Computed values

## tetragonal ordered Sr0.5Ca0.5TiO3 (I-42m)
AM05 results
mean electronic dielectric constant ε_∞: 6.435
n_avg (long-wavelength limit, mean over directions): 2.537
birefringence n_∥ − n_⊥ relative to the optic axis: 0.014

## tetragonal ZrOS, (001) biaxial strain, ε = +2%
LDA results
remark: doubtful
mean electronic dielectric constant ε_∞: 10.51
n_avg (long-wavelength limit, mean over directions): 3.242

## tetragonal ordered Ga0.5Al0.5P0.25As0.75 (P-4m2), (001) biaxial strain, ε = +1%
PBEsol results
remark: doubtful
mean electronic dielectric constant ε_∞: 11.04
n_avg (long-wavelength limit, mean over directions): 3.322

## hexagonal TlScS2 (P6_3/mmc), (0001) biaxial strain, ε = +1%
r2SCAN results
mean electronic dielectric constant ε_∞: 8.093
n_avg (long-wavelength limit, mean over directions): 2.845

## cubic Mg4PbSiO8 (F-43m)
PBE results
mean electronic dielectric constant ε_∞: 3.906
n_avg (long-wavelength limit, mean over directions): 1.976
birefringence n_∥ − n_⊥ relative to the optic axis: 0.000

## ZrS2 (P-3m1), -2.25% biaxial strain in the (0001) plane
PBEsol results
remark: doubtful
mean electronic dielectric constant ε_∞: 11.78
expt.: unstrained ZrS2 (CdI2 type, P-3m1): electronic permittivity 9.23 (in the basal plane, 298 K, infrared reflectance)

## cubic LiI (Fm-3m)
PBE results
mean electronic dielectric constant ε_∞: 4.128
n_avg (long-wavelength limit, mean over directions): 2.032
birefringence n_∥ − n_⊥ relative to the optic axis: 0.000
expt.: electronic permittivity 3.8 (tabulated), refractive index 1.95 (activated scintillator)

## 1T-HfSe2, uniaxial strain ∥ [11-20]: +1.6%, transverse dimensions constant
PBE+D3(BJ) results
remark: doubtful
mean electronic dielectric constant ε_∞: 12.14
expt.: unstrained HfSe2 (CdI2 type, P-3m1): electronic permittivity 8.05 (in the basal plane, 298 K, infrared reflectance)

## fluorite-type SrCl2 (Fm-3m)
r2SCAN+D3(BJ) results
mean electronic dielectric constant ε_∞: 2.790
n_avg (long-wavelength limit, mean over directions): 1.670
birefringence n_∥ − n_⊥ relative to the optic axis: 0.000
expt.: electronic permittivity 2.72 (fluorite, low temperature), refractive index 1.65 (at 589 nm)

## orthorhombic ordered AlP0.25As0.5Sb0.25 (Pmm2), uniaxial strain ∥ [100]: +2.4%, transverse dimensions constant
PBEsol results
remark: doubtful
mean electronic dielectric constant ε_∞: 10.28

## trigonal Ga2AlAs3 (P3m1)
LDA results
remark: doubtful
mean electronic dielectric constant ε_∞: 12.74
n_avg (long-wavelength limit, mean over directions): 3.570

## chalcopyrite BeSiAs2 (I-42d)
PBE results
remark: doubtful
mean electronic dielectric constant ε_∞: 10.91
n_avg (long-wavelength limit, mean over directions): 3.303

## cubic InAg3Li4S4 (P-43m)
PBE results
remark: doubtful
mean electronic dielectric constant ε_∞: 7.520
n_avg (long-wavelength limit, mean over directions): 2.742

## rutile-type CaBr2 (P4_2/mnm)
PBE+D3(BJ) results
mean electronic dielectric constant ε_∞: 3.182
n_avg (long-wavelength limit, mean over directions): 1.784
birefringence n_∥ − n_⊥ relative to the optic axis: 0.027

## trigonal ordered In0.5Al0.5N (P3m1), (0001) biaxial strain, ε = -1%
PBEsol results
remark: doubtful
mean electronic dielectric constant ε_∞: 6.370

## tetragonal SnSe2 (I-42d)
PBEsol results
remark: doubtful
mean electronic dielectric constant ε_∞: 8.570
n_avg (long-wavelength limit, mean over directions): 2.928
expt.: SnSe2 (P-3m1): electronic permittivity 9.4 (along c), refractive index 2.88 (along c)

## AlIn3P4 (P-43m), +1% uniaxial strain along [110]
PBEsol results
remark: doubtful
mean electronic dielectric constant ε_∞: 10.35
n_avg (long-wavelength limit, mean over directions): 3.217

## trigonal MgIn2HfO6 (P-3m1), +1.5% strain applied along the [11-20] axis
r2SCAN+D3(BJ)-ATM results
mean electronic dielectric constant ε_∞: 4.347
n_avg (long-wavelength limit, mean over directions): 2.085

## rock-salt LiBr
PBEsol results
mean electronic dielectric constant ε_∞: 3.543
n_avg (long-wavelength limit, mean over directions): 1.882
birefringence n_∥ − n_⊥ relative to the optic axis: 0.000
expt.: electronic permittivity 3.17, refractive index 1.784 (NaCl type, at 589 nm, 291 K)

## tetragonal LiInTe2 (P-4m2)
PBE results
remark: doubtful
mean electronic dielectric constant ε_∞: 7.762

## rhombohedral InF3 (R-3c)
PBE+D3(BJ) results
mean electronic dielectric constant ε_∞: 2.249
n_avg (long-wavelength limit, mean over directions): 1.500
birefringence n_∥ − n_⊥ relative to the optic axis: 0.010
expt.: refractive index 1.453 (at 589 nm, only one index listed)

## tetragonal HfO2
LDA results
mean electronic dielectric constant ε_∞: 5.016
expt.: HfO2 (phase not stated): electronic permittivity 4 (from refractive index squared)

## cubic K2TaVO6 (Fm-3m)
PBEsol results
remark: doubtful
mean electronic dielectric constant ε_∞: 9.411
n_avg (long-wavelength limit, mean over directions): 3.068

## tetragonal ordered MgS0.5Se0.5 (P-4m2), (001) biaxial strain, ε = -2%
LDA results
mean electronic dielectric constant ε_∞: 4.477
n_avg (long-wavelength limit, mean over directions): 2.116
birefringence n_∥ − n_⊥ relative to the optic axis: 0.007